{"formula": "HfTi3Zn4", "sg": "I4/mmm", "xc": "r2SCAN", "volume [Å^3/atom]": 15.9}
{"formula": "Ta2Ti3Ge", "sg": "R-3m", "case": "on the lattice of Ta2V3Ge", "xc": "PBEsol", "c-axis resistivity–mean free path product [10⁻¹⁶ Ω m²]": 12.75}
{"formula": "In2Ga3N5", "sg": "Imm2", "xc": "PET-MAD-S 1.6 (machine-learned potential)", "volume [Å^3/atom]": 12.9}
{"formula": "Be2SSe", "sg": "I-42d", "case": "at 5 GPa", "xc": "HSE06", "calculated VBM–CBM gap [eV]": 3.60}
{"formula": "NiZrO3", "sg": "R-3", "case": "+1.5% biaxial strain in the (10-10) plane", "xc": "LDA", "magnetic moment per atom [μB/atom]": 0.40}
{"formula": "Mo3IrPt2", "sg": "P4/mmm", "xc": "PBEsol", "c-axis resistivity–mean free path product [10⁻¹⁶ Ω m²]": 17.90}
{"formula": "Ba3SrAg4Te6", "sg": "Cm", "xc": "PBEsol", "remark": "without LO-TO splitting", "highest Γ-point phonon frequency [cm-1]": 142}
{"formula": "EuAg5", "sg": "F-43m", "xc": "HISS", "magnetic moment per atom [μB/atom]": 1.25}
{"formula": "CsCl-type RhAl", "case": "-2% biaxial strain in the (110) plane", "xc": "r2SCAN", "volume [Å^3/atom]": 12.9}
{"formula": "B6NP5", "sg": "P3m1", "xc": "sX-LDA", "calculated VBM–CBM gap [eV]": 1.36}
{"formula": "TeSeO4", "sg": "C222_1", "xc": "DD-r2SCANH", "calculated VBM–CBM gap [eV]": 4.66}
{"formula": "Cd2Zr3O8", "sg": "C2/m", "xc": "r2SCAN", "mass density [g/cm3]": 5.641, "mean NN distance [angstrom]": 2.100, "unit cell dimension a [angstrom]": 10.63, "unit-cell edge length b [angstrom]": 6.446, "unit-cell parameter c [angstrom]": 5.535, "∠(a, c) of the conventional cell [degrees]": 103.5}
{"formula": "NiSnO3", "sg": "R3c", "xc": "HLE16", "remark": "not the ground state", "magnetic moment per atom [μB/atom]": 0.40}
{"formula": "Ga2S2Te", "sg": "I4_1md", "case": "+1.5% uniaxial strain along [100]", "xc": "HSE03", "calculated VBM–CBM gap [eV]": 2.82}
{"formula": "LaTaO4", "sg": "I4_1/a", "xc": "r2SCAN+D3(BJ)-ATM", "remark": "without LO-TO splitting", "highest Γ-point phonon frequency [cm-1]": 828, "observed": "LaTaO4 (P21/c): highest zone-centre phonon 832 cm⁻¹ (polycrystal, 97.5% dense, infrared reflectivity fit)"}
{"formula": "KSrRhF6", "sg": "P312", "case": "+0.5% biaxial strain in the (11-20) plane", "xc": "RS-DDH", "calculated smallest direct gap [eV]": 7.381}
{"formula": "RbK2LaCl6", "sg": "R3", "case": "+1.5% uniaxial strain along [0001]", "xc": "rSCAN", "calculated VBM–CBM gap [eV]": 5.29}
{"formula": "Pb3SeO4I2", "sg": "Amm2", "xc": "MS-B86bl", "me* [m_0]": 0.57}
{"formula": "LuTi2Ga4", "sg": "I4/mmm", "case": "+1.2% uniaxial strain along [001]", "xc": "HSE12+SOC", "calculated VBM–CBM gap [eV]": 0.00}
{"formula": "TiIr2In", "sg": "I4/mmm", "case": "on the lattice of HfIr2In", "xc": "HSE06", "calculated VBM–CBM gap [eV]": 0.00}
{"formula": "LaCuTe", "sg": "P4/nmm", "case": "on the lattice of LaAuTe", "xc": "WC", "DOS near EF (about ±0.2 eV) [states/eV per atom]": 0.202}
{"formula": "Al5P2As3", "sg": "Cm", "xc": "PET-OMAD-S (machine-learned potential)", "ΔEf [eV atom⁻¹]": -0.48}
{"formula": "2H delafossite AgAlO2", "case": "+2.25% uniaxial strain along [1-100], other dimensions held", "xc": "OFR2", "energy relative to the unstrained structure [meV per atom]": 4.750, "uniaxial normal stress (compression negative) [GPa]": 6.258}
{"formula": "TaPd5", "sg": "Cmmm", "case": "+0.8% biaxial strain in the (010) plane", "xc": "r2SCAN+D3(BJ)+SOC", "volume [Å^3/atom]": 15.0}